Task: estimate the SevenNet-0 (machine-learned potential) result for Ag2ZnBr4 (I-4).
Answer: elastic modulus C44 3.83 GPa, Poisson's ratio (Hill) 0.387, v_L (polycrystal) 1.859 km/s, polycrystalline shear wave velocity 0.799 km/s and Debye temperature (elastic) 85.10 K

Task: estimate the LDA result for BaIrAsO6 (P312).
Answer: elastic modulus C44 40.70 GPa, maximum spin magnetic moment on a single atom 1.034 μ_B, Poisson's ratio (Hill) 0.332, v_L (polycrystal) 5.146 km/s, polycrystalline shear wave velocity 2.579 km/s and Debye temperature (elastic) 357.0 K

Task: estimate the MACE-MPA-0 (machine-learned potential) result for Au6As2O6SeS (R3).
Answer: elastic modulus C44 6.32 GPa, Poisson's ratio (Hill) 0.383, v_L (polycrystal) 2.179 km/s, polycrystalline shear wave velocity 0.948 km/s and Debye temperature (elastic) 115.3 K

Q: What does PET-OMat-S (machine-learned potential) give for Ag4SnBi (P4/mmm)?
A: The elastic modulus C44 is 19.49 GPa and the Poisson's ratio (Hill) is 0.426.

Task: estimate the PET-OMat-S (machine-learned potential) result for BaAgAl6 (P4/mmm).
Answer: elastic modulus C44 25.94 GPa, Poisson's ratio (Hill) 0.300, v_L (polycrystal) 4.839 km/s, polycrystalline shear wave velocity 2.588 km/s and Debye temperature (elastic) 307.4 K

Q: What does PET-OMAD-S (machine-learned potential) give for In2Al2PSb3 (P-4m2)?
A: The elastic modulus C44 is 33.96 GPa, the Poisson's ratio (Hill) is 0.277, the estimated Vickers hardness (empirical correlation) is 3.940 GPa, the v_L (polycrystal) is 4.196 km/s, the polycrystalline shear wave velocity is 2.331 km/s and the Debye temperature (elastic) is 250.5 K.

Q: What does PBEsol give for NbRh2Cu (Fm-3m)?
A: The elastic modulus C44 is 125.2 GPa, the Drude plasma energy ħω_p averaged over directions is 3.565 eV, the product of resistivity and electron mean free path, averaged over directions is 20.62 10⁻¹⁶ Ω m² and the Poisson's ratio (Hill) is 0.418.

Q: What does PET-MAD-S 1.6 (machine-learned potential) give for Al6PAs5 (P-4m2)?
A: The elastic modulus C44 is 53.61 GPa, the Poisson's ratio (Hill) is 0.253, the estimated Vickers hardness (empirical correlation) is 6.206 GPa, the v_L (polycrystal) is 5.973 km/s, the polycrystalline shear wave velocity is 3.432 km/s and the Debye temperature (elastic) is 402.0 K.

Q: What does PET-OMat-S (machine-learned potential) give for OsGaTl (I4mm)?
A: The elastic modulus C44 is 28.98 GPa, the Poisson's ratio (Hill) is 0.299, the v_L (polycrystal) is 3.132 km/s, the polycrystalline shear wave velocity is 1.676 km/s and the Debye temperature (elastic) is 210.9 K.

Measurements on SrCuSb (P63/mmc) find a longitudinal speed of sound of 4.24 km/s (at room temperature, by ultrasonic pulses, on a polycrystal), a transverse speed of sound of 2.5 km/s (polycrystal, 295 K, ultrasonic pulse) and a Debye temperature of 279 K (polycrystal, from elastic constants, from room-temperature ultrasonic sound velocities).
Q: What does MACE-MPA-0 (machine-learned potential) give for SrCuSb (P-6m2)?
A: The elastic modulus C44 is 24.49 GPa, the Poisson's ratio (Hill) is 0.210, the v_L (polycrystal) is 3.803 km/s, the polycrystalline shear wave velocity is 2.305 km/s and the Debye temperature (elastic) is 252.8 K.

Task: estimate the PET-OMAD-S (machine-learned potential) result for MoRhPt (I4mm).
Answer: elastic modulus C44 139.8 GPa, Poisson's ratio (Hill) 0.296, v_L (polycrystal) 5.323 km/s, polycrystalline shear wave velocity 2.866 km/s and Debye temperature (elastic) 390.8 K

Q: What does PET-OMat-S (machine-learned potential) give for In4AlP4Sb (R3m)?
A: The elastic modulus C44 is 26.11 GPa, the Poisson's ratio (Hill) is 0.272, the estimated Vickers hardness (empirical correlation) is 4.522 GPa, the v_L (polycrystal) is 4.623 km/s, the polycrystalline shear wave velocity is 2.587 km/s and the Debye temperature (elastic) is 285.2 K.

Q: What does MACE-MPA-0 (machine-learned potential) give for Y4Al2O (I4/mmm)?
A: The elastic modulus C44 is 15.73 GPa, the Poisson's ratio (Hill) is 0.300, the v_L (polycrystal) is 4.944 km/s, the polycrystalline shear wave velocity is 2.645 km/s and the Debye temperature (elastic) is 304.0 K.

Q: What does MACE-MPA-0 (machine-learned potential) give for Ru3Zn (P-6m2)?
A: The elastic modulus C44 is 98.99 GPa, the Poisson's ratio (Hill) is 0.288, the v_L (polycrystal) is 6.118 km/s, the polycrystalline shear wave velocity is 3.338 km/s and the Debye temperature (elastic) is 461.0 K.

Task: estimate the HSE06 result for IrRhZnGa (F-43m).
Answer: elastic modulus C44 117.1 GPa, Poisson's ratio (Hill) 0.293, v_L (polycrystal) 5.270 km/s, polycrystalline shear wave velocity 2.849 km/s and Debye temperature (elastic) 397.9 K

Q: What does MACE-MPA-0 (machine-learned potential) give for Cd2Hg2STe3 (R3m)?
A: The elastic modulus C44 is 10.84 GPa, the Poisson's ratio (Hill) is 0.340, the v_L (polycrystal) is 2.890 km/s, the polycrystalline shear wave velocity is 1.423 km/s and the Debye temperature (elastic) is 146.2 K.

Task: estimate the MACE-MPA-0 (machine-learned potential) result for CsRb4AgO2Te (P4/mmm).
Answer: elastic modulus C44 5.65 GPa, highest Γ-point phonon frequency of the simulation cell 509.6 1/cm, ΔH_mix relative to Cs5AgO2Te (P4/mmm) and Rb5AgO2Te (P4/mmm) -0.290 meV atom⁻¹, Poisson's ratio (Hill) 0.299, v_L (polycrystal) 2.809 km/s and polycrystalline shear wave velocity 1.505 km/s

Q: What does MACE-MPA-0 (machine-learned potential) give for Mg4ZrAg (P4/mmm)?
A: The elastic modulus C44 is 47.38 GPa, the Poisson's ratio (Hill) is 0.328, the v_L (polycrystal) is 4.504 km/s, the polycrystalline shear wave velocity is 2.280 km/s and the Debye temperature (elastic) is 275.7 K.

Task: estimate the Stillinger-Weber (force field) result for Cd3Hg2S4Se (R3m).
Answer: elastic modulus C44 28.71 GPa, Poisson's ratio (Hill) 0.282, v_L (polycrystal) 4.123 km/s, polycrystalline shear wave velocity 2.273 km/s and Debye temperature (elastic) 256.3 K

Q: What does MACE-MPA-0 (machine-learned potential) give for YVIr2Al (I-4m2)?
A: The elastic modulus C44 is 42.80 GPa and the Poisson's ratio (Hill) is 0.370.

Task: estimate the SevenNet-l3i5 (machine-learned potential) result for MoSiC2 (P63mc).
Answer: elastic modulus C44 29.44 GPa, Poisson's ratio (Hill) 0.391, v_L (polycrystal) 8.186 km/s, polycrystalline shear wave velocity 3.467 km/s and Debye temperature (elastic) 516.4 K

Q: What does PET-OMAD-S (machine-learned potential) give for Cd2Zn4S3Te3 (P3m1)?
A: The elastic modulus C44 is 16.78 GPa, the Poisson's ratio (Hill) is 0.330, the v_L (polycrystal) is 3.940 km/s, the polycrystalline shear wave velocity is 1.985 km/s and the Debye temperature (elastic) is 225.7 K.

Q: What does PET-OMat-S (machine-learned potential) give for Hf2AlC MAX phase (P63/mmc)?
A: The elastic modulus C44 is 94.99 GPa, the Poisson's ratio (Hill) is 0.212, the v_L (polycrystal) is 5.227 km/s, the polycrystalline shear wave velocity is 3.159 km/s and the Debye temperature (elastic) is 406.5 K.

Q: What does PET-OMAD-S (machine-learned potential) give for CaMgBi (I4/mmm)?
A: The elastic modulus C44 is 16.94 GPa, the Poisson's ratio (Hill) is 0.257, the v_L (polycrystal) is 3.526 km/s, the polycrystalline shear wave velocity is 2.017 km/s and the Debye temperature (elastic) is 220.8 K.

Task: estimate the PET-OMat-S (machine-learned potential) result for ScPtNiGa (P-6m2).
Answer: elastic modulus C44 40.23 GPa, Poisson's ratio (Hill) 0.340, v_L (polycrystal) 4.440 km/s, polycrystalline shear wave velocity 2.184 km/s and Debye temperature (elastic) 289.0 K

Task: estimate the MACE-MPA-0 (machine-learned potential) result for CaPbO2S (P4mm).
Answer: elastic modulus C44 16.53 GPa, Poisson's ratio (Hill) 0.289, v_L (polycrystal) 4.120 km/s, polycrystalline shear wave velocity 2.243 km/s and Debye temperature (elastic) 276.3 K

Task: estimate the PET-MAD-S 1.6+D3(BJ) (machine-learned potential) result for K3Sc2AlSb3H3 (R3).
Answer: elastic modulus C44 15.24 GPa, Poisson's ratio (Hill) 0.262, v_L (polycrystal) 3.435 km/s, polycrystalline shear wave velocity 1.951 km/s and Debye temperature (elastic) 216.2 K

Q: What does SevenNet-l3i5 (machine-learned potential) give for YTa2Si2C (P4/mmm)?
A: The elastic modulus C44 is 17.84 GPa, the Poisson's ratio (Hill) is 0.363, the v_L (polycrystal) is 4.666 km/s, the polycrystalline shear wave velocity is 2.161 km/s and the Debye temperature (elastic) is 282.0 K.

Task: estimate the PBEsol result for Cd2AsI (I-42d).
Answer: elastic modulus C44 14.12 GPa, Poisson's ratio (Hill) 0.360, v_L (polycrystal) 2.962 km/s, polycrystalline shear wave velocity 1.384 km/s and Debye temperature (elastic) 144.7 K

Q: What does HSE06 give for SrZrCo2 (P4/mmm) (remark: doubtful)?
A: The elastic modulus C44 is 32.47 GPa, the Poisson's ratio (Hill) is 0.221, the v_L (polycrystal) is 4.260 km/s, the polycrystalline shear wave velocity is 2.550 km/s and the Debye temperature (elastic) is 303.1 K.

Task: estimate the LDA+U result for Lu2VAsO8 (I-4m2).
Answer: elastic modulus C44 60.74 GPa, highest Γ-point phonon frequency of the simulation cell 922.8 1/cm, Poisson's ratio (Hill) 0.326, v_L (polycrystal) 6.003 km/s, polycrystalline shear wave velocity 3.051 km/s and Debye temperature (elastic) 442.2 K

Q: What does PET-OMat-S (machine-learned potential) give for CoNi2Ga (P4/mmm)?
A: The elastic modulus C44 is 102.7 GPa and the Poisson's ratio (Hill) is 0.323.